MACE-MPA-0 (machine-learned potential) gives LuCoNiAs2 (No. 129) (remark: without LO-TO splitting) an ω_max(Γ) of 279 cm^-1.
MACE-MPA-0 (machine-learned potential) gives Ag2ZnSnS3Te (No. 8) (remark: without LO-TO splitting) an ω_max(Γ) of 282 cm^-1.
SevenNet-l3i5 (machine-learned potential) gives Co5PdCu2 (No. 160) (remark: without LO-TO splitting) an ω_max(Γ) of 302 cm^-1.
MACE-MPA-0 (machine-learned potential) predicts that ordered Hf0.5Zr0.5Zn2 (No. 71) (remark: without LO-TO splitting) has an ω_max(Γ) of 225 cm^-1.
MACE-MPA-0 (machine-learned potential) gives MnFe5Ni (R3m) (remark: without LO-TO splitting) an ω_max(Γ) of 229 cm^-1.
Stillinger-Weber (force field) predicts that Hg7S2Te5 (No. 160) (remark: without LO-TO splitting) has an ω_max(Γ) of 318 cm^-1.
EAM (force field) gives Fe3Co4Pd (No. 6) (remark: without LO-TO splitting) an ω_max(Γ) of 324 cm^-1.
PET-MAD-S 1.6 (machine-learned potential) predicts that K6Na6BiAs3 (No. 8) (remark: without LO-TO splitting) has an ω_max(Γ) of 189 cm^-1.
PBEsol predicts that LiZn2GaO4 (I-42m) (remark: without LO-TO splitting) has an ω_max(Γ) of 628 cm^-1.
r2SCAN gives BaMg2La (No. 225) (remark: without LO-TO splitting) an ω_max(Γ) of 177 cm^-1.
PET-OMat-S+D3(BJ) (machine-learned potential) predicts that Sb2SSeTe (No. 12) (remark: without LO-TO splitting) has an ω_max(Γ) of 213 cm^-1.
HSE06 gives Nb2VMo (No. 123) (remark: without LO-TO splitting) an ω_max(Γ) of 264 cm^-1.
SevenNet-l3i5 (machine-learned potential) gives Au6PNbS8 (P-4m2) (remark: without LO-TO splitting) an ω_max(Γ) of 441 cm^-1.
PBEsol gives ordered AgBa0.5Sr0.25Ca0.25Bi (No. 12) (remark: without LO-TO splitting) an ω_max(Γ) of 157 cm^-1.
MACE-MPA-0+D3(BJ) (machine-learned potential) predicts that ScInTe3 (No. 36) (remark: without LO-TO splitting) has an ω_max(Γ) of 209 cm^-1.
PBEsol predicts that BeZnSeTe (No. 160) (remark: without LO-TO splitting) has an ω_max(Γ) of 516 cm^-1.
PET-OMAD-S (machine-learned potential) predicts that Zr2Pd2InAs (No. 122) (remark: without LO-TO splitting) has an ω_max(Γ) of 225 cm^-1.
SevenNet-l3i5 (machine-learned potential) gives CdBH5 (No. 15) (remark: without LO-TO splitting) an ω_max(Γ) of 2358 cm^-1.
PBEsol gives SrLu2HfO6 (No. 148) (remark: without LO-TO splitting) an ω_max(Γ) of 690 cm^-1.
PBEsol predicts that Sc2MnAuC (No. 123) (remark: not the ground state; without LO-TO splitting) has an ω_max(Γ) of 787 cm^-1.
PET-MAD-S 1.6+D3(BJ) (machine-learned potential) predicts that SbO2IF8 (No. 14) (P = 8 GPa) (remark: without LO-TO splitting) has an ω_max(Γ) of 871 cm^-1.
PBEsol predicts that V5Mo4 (No. 164) (remark: without LO-TO splitting) has an ω_max(Γ) of 293 cm^-1.
MACE-MPA-0 (machine-learned potential) predicts that La3SnO2 (No. 139) (remark: without LO-TO splitting) has an ω_max(Γ) of 283 cm^-1.
rVV10 predicts that C5OsSe5 (No. 15) (remark: without LO-TO splitting) has an ω_max(Γ) of 1198 cm^-1.
SevenNet-l3i5 (machine-learned potential) gives SrAl2SnO6 (No. 155) (remark: without LO-TO splitting) an ω_max(Γ) of 780 cm^-1.
PBEsol predicts that BeO (No. 225) (remark: doubtful; without LO-TO splitting) has an ω_max(Γ) of 143 cm^-1. Experimentally, BeO (bromellite, P63mc) has a highest zone-centre phonon of 1097 cm⁻¹ (Raman).
MACE-MPA-0 (machine-learned potential) predicts that CuAl2O4 (P-42m) (remark: without LO-TO splitting) has an ω_max(Γ) of 707 cm^-1.
MACE-MPA-0 (machine-learned potential) predicts that Zr2CoN2 (No. 139) (remark: without LO-TO splitting) has an ω_max(Γ) of 509 cm^-1.
PET-OMat-S (machine-learned potential) gives LaIr2GaSi (No. 107) (remark: without LO-TO splitting) an ω_max(Γ) of 365 cm^-1.
EAM (force field) predicts that NiAg7 (I4/mmm) (remark: without LO-TO splitting) has an ω_max(Γ) of 185 cm^-1.
LDA gives Cs2SiH6 (No. 225) (remark: without LO-TO splitting) an ω_max(Γ) of 1745 cm^-1.
LDA predicts that epsilon-FeSi (P = 12 GPa) (remark: without LO-TO splitting) has an ω_max(Γ) of 521 cm^-1. When FeSi (cubic B20, P213) at ambient pressure is measured, the highest zone-centre phonon is 454 cm⁻¹ (single crystal, 4 K, far-infrared reflectivity).